Computed values

[DFT-HSE06] CsKS3 (space group Cmc2_1): theoretical electronic band gap = 2.51 eV
[r²SCAN+U+rVV10] brownmillerite-type Ca2MnGaO5 (space group Ima2): theoretical electronic band gap = 0.00 eV
[DFT-r2SCAN] CoTc2O8 (space group C2/c): theoretical electronic band gap = 1.15 eV
[DFT-HSE06] α-Y2TiO5: theoretical electronic band gap = 5.26 eV
[DFT-r2SCAN] Cs2NiO3 (space group Cmcm): theoretical electronic band gap = 0.42 eV
[DFT-r2SCAN] LuCo2 (space group P6_3/mmc): theoretical electronic band gap = 0.00 eV; vs lab value: LuCo2 (Fd-3m): band gap 0 eV (a metal, no gap)
[DFT-HSE06] NbOF3 (space group Imm2): theoretical electronic band gap = 5.25 eV
[GW (G₀W₀@r²SCAN)] Cl2O3 (space group P2_1), start: r²SCAN: theoretical electronic band gap = 4.94 eV
[DFT-PBE] AgTaF6 (space group P4_2/mcm): theoretical electronic band gap = 3.57 eV
[DFT-HSE06] β-NaFeO2-type ZnGeN2: theoretical electronic band gap = 3.25 eV; vs lab value: band gap 3.2 eV
[DFT-PBE] LaZn3As3 (space group P6_3/mmc): theoretical electronic band gap = 0.24 eV
[HSE06 with spin-orbit coupling] half-Heusler ScNiSb (space group F-43m): theoretical electronic band gap = 0.35 eV; vs lab value: band gap 0.38 eV (Arrhenius fit of resistivity)
[DFT-r2SCAN] ScTaO4 (space group P21212): theoretical electronic band gap = 3.77 eV
[DFT-HSE06] CsSrBr3 (space group Pnma): theoretical electronic band gap = 5.86 eV
[r²SCAN+U] TlFeO2 (space group R-3c): theoretical electronic band gap = 2.69 eV
[DFT-HSE06] AlHTe (space group Pca21): theoretical electronic band gap = 3.67 eV